| Compound | Symmetry | System | Method | Remark | Result | experiment |
|---|---|---|---|---|---|---|
| B2NRh2Sr | I4/mmm | pressure: 10 GPa | DFT-r2SCAN | - | mean density of states in a window of roughly ±0.2 eV centred on EF 0.218 states/eV per atom | - |
| O4S3Y4 | Amm2 | - | SCAN+rVV10 | - | V/N 16.7 Å^3/atom | - |
| cesium cadmium phosphide CsCd4P3 | P4/mmm | - | PET-OMat-S (machine-learned potential) | - | min. optical phonon freq. at Γ (imag. as negative) 29.88 cm-1; κl,avg (300 K) 0.839 W/(m·K); lattice thermal conductivity κ⊥ (normal to c) at room temperature 1.112 W/(m·K); c-axis component of the lattice thermal conductivity tensor at room temperature 0.294 W/(m·K); κl,avg (300 K, no isotope scattering) 0.843 W/(m·K) | - |
| Ba2Cd3Ge | R-3m | - | SCAN+rVV10 | - | mean density of states in a window of roughly ±0.2 eV centred on EF 0.628 states/eV per atom | - |
| AsB5P3Sb | R3m | +3.6% [1-100]/[0001] shear strain | DFT-HSE06 | - | computed Eg 0.55 eV | - |
| intermetallic YNi3Zn2 | P6/mmm | same cell size and shape as YNi3Cu2 | r²SCAN+rVV10 | - | total magnetic moment per atom 0.00 μ_B/atom | - |
| Ta3NbNi2 | Fmm2 | - | DFT-PBEsol | - | mean density of states in a window of roughly ±0.2 eV centred on EF 1.028 states/eV per atom | - |
| sodium indium iodide Na4InI5 | Immm | same cell size and shape as Na4AgI5 | DFT-HSE06 | - | average distance from each atom to its closest neighbor 3.154 Å; average In-site bond length (6 nearest neighbors) 3.322 Å | - |
| AsPSc2Se8 | C2 | - | rVV10 | - | computed Eg^dir 0.259 eV | - |
| intermetallic HfZrPt2Ga4 | Amm2 | pressure: 8 GPa | MACE-MPA-0 (machine-learned potential) | - | min. optical phonon freq. at Γ (imag. as negative) 77.37 cm-1 | - |
| intermetallic Ni8AgAu | P2/m | - | DFT (LDA) | - | mean density of states in a window of roughly ±0.2 eV centred on EF 1.628 states/eV per atom; DOS spin polarization near EF -75.66 %; largest local spin magnetic moment μ_spin 0.629 μ_B | - |
| yttrium iridium boride YIr2B2 | Fddd | - | DFT-PBEsol | - | V/N 14.3 Å^3/atom | volume = 14.40 Å³/atom (diffraction) |
| intermetallic Co2AlRu3Cu2 | I4mm | - | optB86b-vdW | doubtful: it includes the strain energy of another functional's geometry | E_mix (ref. CoRu2Cu and CoAl2Cu, both P4/mmm) -34.07 meV per atom | - |
| In3Ga2Al2Sb7 | R3m | - | DFT-PBEsol | - | min. optical phonon freq. at Γ (imag. as negative) 22.22 cm-1; κl,avg (300 K) 9.509 W/(m·K); lattice thermal conductivity κ⊥ (normal to c) at room temperature 10.88 W/(m·K); c-axis component of the lattice thermal conductivity tensor at room temperature 6.773 W/(m·K); κl,avg (300 K, no isotope scattering) 9.596 W/(m·K) | - |
| intermetallic RhPtCuAl | Pmmm | - | DFT-HSE06 | - | bulk modulus B 208 GPa | - |
| Pt2SSe5Zr | P3m1 | - | HSE06+D3(BJ) | - | V/N 20.2 Å^3/atom | - |
| palladium cadmium phosphide Pd5CdP | P4/mmm | - | DFT-PBEsol | - | mean density of states in a window of roughly ±0.2 eV centred on EF 0.369 states/eV per atom | - |
| Ru3CuAl2 | P3m1 | - | r²SCAN-L | - | mean density of states in a window of roughly ±0.2 eV centred on EF 0.913 states/eV per atom | - |
| zirconium platinum oxide ZrPtO4 | I41md | - | DFT (LDA) | - | hole effective mass (harmonic mean over directions) 1.503 m₀ | - |
| Ba2BrI3 | P-4m2 | - | r²SCAN+D3(BJ) | doubtful | effective mass of electrons 0.66 m₀ | - |
| RhSn2 | I4/mcm | +2% biaxial strain in the (001) plane, other dimensions held | MACE-MPA-0 (machine-learned potential) | without LO-TO splitting | maximum zone-center phonon frequency (no LO-TO splitting) 144 cm-1 | - |
| intermetallic BaZn2InSn | I-4m2 | same cell size and shape as BaAu2InSn | DFT-PBEsol | - | mean density of states in a window of roughly ±0.2 eV centred on EF 0.388 states/eV per atom; direction-averaged Drude plasma frequency 4.952 eV; in-plane Drude plasma frequency 5.558 eV; free-carrier plasma energy in the c direction 3.432 eV; direction-averaged resistivity scaling figure of merit (ρ0λ) 16.54 10⁻¹⁶ Ω m²; ρλ figure of merit for basal-plane transport 13.71 10⁻¹⁶ Ω m² | - |
| intermetallic PdNi2Ga | P4/mmm | - | DFT-r2SCAN | - | min. optical phonon freq. at Γ (imag. as negative) 124.9 cm-1 | - |
| magnesium zinc telluride MgZn4Te5 | I-4m2 | - | PET-MAD-S 1.6 (machine-learned potential) | - | bulk modulus B 44 GPa | - |